DFT results

r2SCAN+rVV10 run on Er1 K1 Te2 (R-3m), (10-14) face, Te-terminated, with KEr beneath (remark: 4f levels left out) finished: tensile surface stress averaged over directions = 0.4 N/m
r2SCAN with HSE06 band edges run on wurtzite AlN (P63mc), Pt on Al's site finished: emission width at 300 K (hole capture at charge -1) = 0.53 eV
r2SCAN with HSE06 band edges run on Cu6 Se8 Sn1 W1 (F-43m), missing Sn atom finished: emission width at 300 K (hole capture at charge +1) = 0.22 eV
r2SCAN with HSE06 band edges run on zircon-type BiVO4, Mo replacing vanadium (remark: further charges may be stable) finished: emission width at 300 K (hole capture at charge 0) = 0.72 eV
r2SCAN with HSE06 band edges run on B2 Cs1 O6 Ta1 (Pmn2_1), missing Cs atom, growth conditions giving the lowest defect formation energy (remark: further charges may be stable) finished: formation energy with Fermi level at valence band top (charge 0) = 1.88 eV, formation energy with Fermi level at valence band top (charge -1) = 3.18 eV
r2SCAN with HSE06 band edges run on Cu1 Se2 Y1 (P2/m), Y-on-Cu antisite, growth conditions giving the lowest defect formation energy (remark: further charges may be stable) finished: formation energy with Fermi level at valence band top (charge +2) = 1.32 eV, formation energy with Fermi level at valence band top (charge +1) = 2.75 eV
DD-RSH-CAM run on Ag1 Ba1 F1 Te1 (P4/nmm), Dy replacing Ag (remark: 4f levels left out) finished: transition level above valence band (-1/-2) = 2.96 eV, transition level below conduction band (-1/-2) = 0.14 eV
r2SCAN meta-GGA run on Al8 Ni4 Y1 (I4/mmm), (110) face, terminated by a half layer of YNi2, with 2 Al beneath finished: work function = 3.42 eV
r2SCAN with HSE06 band edges run on low-pressure Mg3BN3, Si replacing B finished: unpaired electrons (charge +1) = 0.00, unpaired electrons (charge 0) = 1, unpaired electrons (charge -1) = 0.00
r2SCAN meta-GGA run on Ba4Au3Si20 (Pm-3n), (111) surface, ending in Si over Ba and 3 Si finished: work function = 3.60 eV
r2SCAN meta-GGA run on Nb4 Ni1 Si1 (P4/mcc), (001) face, terminated by a half layer of NiSi, with 4 Nb beneath finished: work function = 4.36 eV
r2SCAN meta-GGA run on Heusler ScPd2Sn (Fm-3m), (100) face, terminated by 2 Pd, with ScSn beneath and, on the other side, ScSn-terminated, with 2 Pd beneath finished: mean surface energy = 1.43 J/m², mean tensile surface stress averaged over directions = 1.9 N/m
r2SCAN+rVV10 with HSE06 band edges run on Ag1 Al2 Cu1 Te4 (I-4), native Te interstitial, growth conditions giving the lowest defect formation energy (remark: further charges may be stable) finished: formation energy with Fermi level at valence band top (charge +2) = 2.15 eV, formation energy with Fermi level at valence band top (charge +1) = 1.76 eV, formation energy with Fermi level at valence band top (charge 0) = 2.09 eV, formation energy with Fermi level at valence band top (charge -1) = 4.10 eV, formation energy with Fermi level at valence band top (charge -2) = 5.96 eV
r2SCAN+U run on Mg4 Ni1 O5 (C2/m) finished: nearest neighbours (Mg–O) = 2.08 Å, nearest neighbours (Ni–O) = 2.11 Å
r2SCAN with HSE06 band edges run on BeAs2 (C2/c), Si on As's site, site 8f at 0.24 0.31 0.25, in the growth that favours it most finished: formation energy with Fermi level in mid gap = 1.08 eV
r2SCAN meta-GGA run on Ag1 Ti2 (I4/mmm), (001) face, Ti-terminated, with Ti beneath and, on the other side, Ag-terminated, with Ti beneath finished: mean surface energy = 1.42 J/m², mean tensile surface stress averaged over directions = 1.9 N/m
r2SCAN with HSE06 band edges run on Ag1 Al3 As2 Se2 (P-4m2), missing Se atom finished: transition level above valence band (+2/0) = 0.14 eV, transition level below conduction band (+2/0) = 1.92 eV, transition level above valence band (0/-1) = 1.17 eV, transition level below conduction band (0/-1) = 0.89 eV, transition level above valence band (-1/-2) = 1.84 eV, transition level below conduction band (-1/-2) = 0.23 eV
HSE06 hybrid DFT run on Sb2 Se3 (Fdd2), (100) face, Sb-terminated, with Se beneath, from the bulk band edges finished: ionization energy = 4.53 eV; vs measured: Sb2 Se3 (orthorhombic, Pbnm setting, Pnma): ionisation energy 5.13 eV ((100) face, XPS valence band edge and secondary electron cut-off)
r2SCAN with HSE06 band edges run on orthorhombic LaRhO3, N replacing O, 8d site (0.2, 0.55, 0.7) finished: transition level above valence band (+1/0) = 0.79 eV, transition level below conduction band (+1/0) = 1.34 eV, transition level above valence band (0/-1) = 1.56 eV, transition level below conduction band (0/-1) = 0.57 eV
r2SCAN meta-GGA run on La1 Ni2 Si2 (I4/mmm), (103) face, Ni-terminated, with Si beneath finished: tensile surface stress averaged over directions = 0.0 N/m
r2SCAN meta-GGA run on SrAlIn3 (I4/mmm), disordered solid solution finished: formation energy = -0.36 eV/atom
r2SCAN with HSE06 band edges run on orthorhombic La2TiO5, native Ti interstitial (remark: further charges may be stable) finished: unpaired electrons (charge +4) = 0.00, unpaired electrons (charge +3) = 1, unpaired electrons (charge +2) = 2
r2SCAN with HSE06 band edges run on F5 Rh1 Zn1 (C2/c), O replacing F, 4e site (0, 0.12, 0.25) (remark: further charges may be stable) finished: transition level above valence band (0/-1) = 2.40 eV, transition level below conduction band (0/-1) = 0.83 eV
r2SCAN meta-GGA run on Al1 Ga1 O4 Zn1 (Imma) finished: nearest neighbours (Al–O) = 1.91 Å, nearest neighbours (Zn–O) = 1.96 Å, nearest neighbours (Ga–O) = 1.98 Å